Computed values

optB88-vdW run on SrPb2O2I2 (space group C2/m), +3% biaxial strain in the (001) plane finished: volume = 31.1 Å³ per atom
GGA-PBEsol run on orthorhombic ordered Ga1.5Al0.5NSb (space group Cmm2, No. 35) finished: volume = 18.4 Å³ per atom
r²SCAN run on trigonal Dy2CN2O2 (space group P-3m1, No. 164) finished: volume = 14.0 Å³ per atom
MACE-MPA-0 (machine-learned potential) run on cubic Cr3Si (space group Fm-3m, No. 225) finished: volume = 11.4 Å³ per atom; vs measured: Cr3Si (Pm-3n): volume = 11.81 Å³/atom (diffraction)
LDA run on Cs2PdH2 (space group I4/mmm) finished: volume = 23.5 Å³ per atom
vdW-DF-cx run on Ge5S4Se (space group R-3m) finished: volume = 20.0 Å³ per atom
HSE run on TaTi3C4 (space group Cmmm) finished: volume = 10.2 Å³ per atom
LDA run on monoclinic Sb2STeSe (space group P2/m, No. 10) finished: volume = 26.7 Å³ per atom
PET-OMat-S (machine-learned potential) run on scheelite SrWO4 (space group I41/a) finished: volume = 15.3 Å³ per atom
MACE-MPA-0 (machine-learned potential) run on La2IrGaSb (space group P4/mmm) finished: volume = 29.8 Å³ per atom
PET-OMat-S (machine-learned potential) run on tetragonal ordered Sc0.25In0.25Al0.5N (space group P-4m2, No. 115), +2.4% (001) biaxial strain finished: volume = 13.1 Å³ per atom
HSE run on KAuSe2 (space group P4/mbm), -2% biaxial strain in the (100) plane finished: volume = 28.0 Å³ per atom; vs measured: unstrained KAuSe2 (P4/mbm): volume = 27.16 Å³/atom (diffraction)
MACE-MPA-0+D3(BJ) (machine-learned potential) run on monoclinic RbCdIrBr4Cl2 (space group C2, No. 5), +1.2% (100) biaxial strain finished: volume = 32.7 Å³ per atom
HISS+SOC run on cubic antiperovskite Sr3GeO (space group Pm-3m) finished: volume = 25.5 Å³ per atom; vs measured: Sr3GeO (Pnma): volume = 25.73 Å³/atom (diffraction)
HSE run on orthorhombic Zr2Ni2Sn (space group Cmmm, No. 65) finished: volume = 17.4 Å³ per atom; vs measured: Zr2Ni2Sn (P4/mbm): volume = 17.05 Å³/atom (diffraction)
r²SCAN+rVV10 run on tetragonal NbNi2Si3 (space group P-4m2, No. 115) finished: volume = 14.1 Å³ per atom
r²SCAN run on trigonal Sn6STe5 (space group P-3m1, No. 164), -3% (10-10) biaxial strain finished: volume = 30.0 Å³ per atom
GGA-PBEsol run on rhombohedral TlScF6 (space group R-3, No. 148), P = 10 GPa finished: volume = 12.3 Å³ per atom
WC run on tetragonal CaAg2Se4 (space group I4_1/a, No. 88) finished: volume = 23.7 Å³ per atom
BEEF-vdW run on tetragonal ordered Rb0.5Na0.5InSi (space group P4mm, No. 99) finished: volume = 30.0 Å³ per atom
LDA run on Hf5TiSn2 (space group I4/mmm) finished: volume = 19.8 Å³ per atom
HISS run on Cd2GeSiBi4 (space group I-4), at 3 GPa finished: volume = 31.5 Å³ per atom
PET-OMAD-S (machine-learned potential) run on ScRh3B2 (space group P6/mmm) finished: volume = 12.3 Å³ per atom
GGA-PBEsol run on CeNi2B2C (space group I4/mmm) finished: volume = 10.9 Å³ per atom